{"formula": "CdZn3Se2Te2", "sg": "R3m", "case": "+2.25% uniaxial strain along [11-20], other dimensions held", "xc": "PET-OMat-S (machine-learned potential)", "remark": "without LO-TO splitting", "highest phonon wavenumber at q = 0 (without LO–TO splitting) [cm^-1]": 207}
{"formula": "BaGeF4", "sg": "Amm2", "xc": "PBEsol", "remark": "without LO-TO splitting", "highest phonon wavenumber at q = 0 (without LO–TO splitting) [cm^-1]": 385}
{"formula": "AcGaF6", "sg": "R-3m", "case": "under an applied pressure of 8 GPa", "xc": "PBEsol", "remark": "without LO-TO splitting", "highest phonon wavenumber at q = 0 (without LO–TO splitting) [cm^-1]": 615}
{"formula": "Co2AlGa2", "sg": "P-3m1", "xc": "HSE06", "remark": "without LO-TO splitting", "highest phonon wavenumber at q = 0 (without LO–TO splitting) [cm^-1]": 375}
{"formula": "CdNbCu4", "sg": "F-43m", "xc": "HSE06", "remark": "without LO-TO splitting", "highest phonon wavenumber at q = 0 (without LO–TO splitting) [cm^-1]": 322}
{"formula": "ZrAuCd4", "sg": "P6/mmm", "case": "lattice parameters set to ZrAuZn4 values", "xc": "r2SCAN", "remark": "without LO-TO splitting", "highest phonon wavenumber at q = 0 (without LO–TO splitting) [cm^-1]": 289}
{"formula": "LiZrSe2", "sg": "P-3m1", "xc": "HSE06", "remark": "without LO-TO splitting", "highest phonon wavenumber at q = 0 (without LO–TO splitting) [cm^-1]": 324}
{"formula": "NiTe (nickel(II) telluride)", "sg": "R-3m", "case": "uniaxial [1-100] strain of +2%", "xc": "LDA", "remark": "without LO-TO splitting", "highest phonon wavenumber at q = 0 (without LO–TO splitting) [cm^-1]": 253}
{"formula": "Rb4Na2PAs", "sg": "P-6m2", "case": "lattice parameters set to K4Na2PAs values", "xc": "PBEsol", "remark": "without LO-TO splitting", "highest phonon wavenumber at q = 0 (without LO–TO splitting) [cm^-1]": 181}
{"formula": "Na2InAlSe4", "sg": "I-4", "case": "lattice parameters set to Ag2InAlSe4 values", "xc": "PBEsol", "remark": "without LO-TO splitting", "highest phonon wavenumber at q = 0 (without LO–TO splitting) [cm^-1]": 378}
{"formula": "CaPtAgGe2", "sg": "I-4m2", "xc": "HSE06", "remark": "without LO-TO splitting", "highest phonon wavenumber at q = 0 (without LO–TO splitting) [cm^-1]": 242}
{"formula": "MnCo2Zn4", "sg": "R-3m", "xc": "r2SCAN", "remark": "doubtful: the cells may differ in a second way, such as a distortion that only some of them made, so their differences needn't come from the stated change; without LO-TO splitting", "highest phonon wavenumber at q = 0 (without LO–TO splitting) [cm^-1]": 248}
{"formula": "HfSnO4", "sg": "P21/m", "xc": "PBEsol", "remark": "without LO-TO splitting", "highest phonon wavenumber at q = 0 (without LO–TO splitting) [cm^-1]": 946}
{"formula": "rock-salt magnesium selenide", "xc": "PBEsol", "remark": "without LO-TO splitting", "highest phonon wavenumber at q = 0 (without LO–TO splitting) [cm^-1]": 194}
{"formula": "CoAg2SnTe4", "sg": "I-42m", "xc": "SevenNet-l3i5 (machine-learned potential)", "remark": "not the ground state; without LO-TO splitting", "highest phonon wavenumber at q = 0 (without LO–TO splitting) [cm^-1]": 184}
{"formula": "SnS2", "sg": "R-3m", "case": "+0.8% biaxial strain in the (0001) plane", "xc": "PET-MAD-S 1.6+D3(BJ) (machine-learned potential)", "remark": "without LO-TO splitting", "highest phonon wavenumber at q = 0 (without LO–TO splitting) [cm^-1]": 365, "expt.": "unstrained SnS2 (P-3m1): highest zone-centre phonon = 339 cm⁻¹ (single crystal, room-temperature far-infrared reflectivity)"}